{"formula": "trigonal AuAs", "sg": "P-3m1", "xc": "HSE12s", "remark": "doubtful", "mean Fermi velocity [10⁵ m/s]": 9.234}
{"formula": "tetragonal copper monoxide", "sg": "P4_2/mmc", "case": "uniaxially strained by -0.8% along [100]", "xc": "DFT (PBEsol)", "remark": "without LO-TO splitting", "highest zone-center phonon frequency [cm⁻¹]": 542, "measured": "unstrained CuO (monoclinic (tenorite), C2/c): highest zone-centre phonon 625 cm⁻¹ (powder, 300 K, Raman spectroscopy)"}
{"formula": "tetragonal Al2PtTi", "sg": "P4/mmm", "xc": "PET-OMat-S (machine-learned potential)", "volume [Å³ per atom]": 15.5}
{"formula": "tetragonal Sn2CdBeAs4", "sg": "I-4", "xc": "DFT (PBEsol)", "remark": "without LO-TO splitting", "highest zone-center phonon frequency [cm⁻¹]": 490}